DFT results

PET-OMat-S (machine-learned potential) gives YTiGa (P4/nmm) a lowest optical phonon frequency at Γ (imaginary shown as negative) of 92.58 cm⁻¹. GW (G0W0@LDA) gives rock-salt RbCl (P = 1 GPa) a calculated band gap of 8.0 eV. In experiments on RbCl (Fm-3m) at ambient pressure, the band gap is 8.5 eV. LDA gives ZrS (P4/nmm, tetragonal) (applied [100]–[001] shear of +4.5%) (remark: doubtful) a Fermi velocity averaged over the Fermi surface of 5.069 10⁵ m/s. PBE predicts that AlB2-type ScB₂ has a near-Fermi-level density of states (DOS, window half-width ≈ 0.2 eV) of 0.304 states/eV per atom and a Fermi velocity averaged over the Fermi surface of 6.029 10⁵ m/s. PBE gives Ge5C3 (P-43m) an atomic volume of 15 A^3/atom. rVV10 gives SrZn2As2 (P-3m1) an atomic volume of 23 A^3/atom. revPBE predicts that Au₂Bi (Fd3̄m, cubic) has a calculated band gap of 0.0 eV. In experiments on it, the band gap is 0 eV (a metal, no gap). PBE predicts that Ag₃Cu₃Sn₂ (P6̄m2, hexagonal) has an atomic volume of 18 A^3/atom.